Cs2PoCl6 (space group Fm-3m, no. 225)
functional: r2SCAN+rVV10
remark: doubtful: it includes the strain energy of another functional's geometry
E_f: -1.7 eV per atom

fluorite-type nickel disilicide, biaxial ε∥ = -2.25%, (110) plane
functional: HSE06
mean atomic volume: 13 Å³ per atom
lab value: unstrained NiSi2 (Fm-3m): volume 13.17 Å³/atom (diffraction)

PdP2 (space group C2/c), -1.6% uniaxial strain along [001]
functional: GW (G0W0 from r2SCAN)
calculated electronic band gap: 0.7 eV
lab value: unstrained PdP2 (C2/c): band gap 0.65 eV

AgGaSeTe (space group Cc), at 3 GPa
functional: HSEsol
calculated electronic band gap: 1.3 eV

Mg2ScSn (space group P4/mmm)
functional: WC
average DOS within approximately ±0.2 eV of the Fermi level: 0.377 states/eV per atom
average electron speed at the Fermi level: 6.392 10⁵ m/s

HfO2 (space group P42/nmc), -1.2% biaxial strain in the (001) plane
functional: PBEsol
mean atomic volume: 11 Å³ per atom
lab value: unstrained HfO2 (P21/c): volume 11.53 Å³/atom (diffraction)

Li6NI3 (space group P-3m1, no. 164)
functional: PBEsol
bulk modulus: 29 GPa

NbTi3N2 (space group Imm2, no. 44)
functional: PBEsol
arithmetic mean of the Voigt and Reuss shear moduli: 91.36 GPa
isotropic Young's modulus in the Voigt–Reuss–Hill (VRH) scheme: 238.5 GPa
ħω_p (directional average): 3.245 eV
bulk resistivity × MFP, directional mean: 15.19 10⁻¹⁶ Ω m²
isotropic Poisson ratio (VRH): 0.305
longitudinal sound velocity vl (polycrystalline): 7.493 km s⁻¹